DFT results

Within r2SCAN+rVV10, trigonal Ba5Sb4Te3 (space group #164) is found to have a volume of 39.8 Å³/atom.
Within r2SCAN+rVV10, Rb2Nb40Sb11Te4I2 (space group Imm2) is found to have a volume of 21.6 Å³/atom.
Within HSE06, Ca3CdO4 (space group P4/nmm) is found to have a computed least direct gap of 2.52 eV and a computed band gap with spin-orbit coupling of 2.01 eV.
Within r²SCAN, tetragonal BaLaTi2N4 (space group #99) is found to have a volume of 15.0 Å³/atom.
tetragonal Sc2CF (space group #141) was studied in PBEsol, where its density equals 4.04 g/cm³, its energy above competing phases equals 67 meV/atom and its states at Fermi level equals 0.34 per eV per atom.
Within r²SCAN, BaHfGe2O7 (space group P21/c) is found to have a volume of 15.2 Å³/atom.
HfNi4Pt (space group F-43m) was studied in r²SCAN, where its energy of formation equals -0.52 eV/atom.
Within r2SCAN+rVV10, orthorhombic Mn3SnBi (space group #62) is found to have a bulk modulus of 51 GPa.
Within r2SCAN+rVV10, cubic Cs2GeF6 (space group #225) is found to have a volume of 19.3 Å³/atom. When it is measured, the volume is 20.18 Å³/atom (diffraction).
Within r2SCAN+rVV10, tetragonal Cs2MgS2 (space group #115) (treated as non-magnetic) is found to have a density of 3.91 g/cm³ and a cohesive energy of 3.23 eV/atom.
monoclinic Li2HgS2 (space group #12) was studied in HSE06, where its computed least direct gap equals 3.26 eV and its computed band gap with spin-orbit coupling equals 3.03 eV.
Within r²SCAN, orthorhombic Ni7Cu4Al (space group #47) is found to have an energy of formation of -0.10 eV/atom.
TaSe2Br2 (space group C2/m) was studied in r2SCAN+D4 (remark: with spin-orbit coupling), where its energy above competing phases equals 53 meV/atom.
Within r²SCAN, orthorhombic FeB (space group #62) is found to have an energy of formation of -0.26 eV/atom. Experiment gives FeB (orthorhombic, Pnma) a formation enthalpy of -71.2 kJ/mol.
Within r²SCAN, orthorhombic Ta5W5Au4 (space group #65) is found to have a computed band gap of 0.00 eV.
Within r²SCAN, tetragonal KTi4GeO2Te2 (space group #123) is found to have a shear modulus of 31 GPa and a Young's modulus of 81 GPa.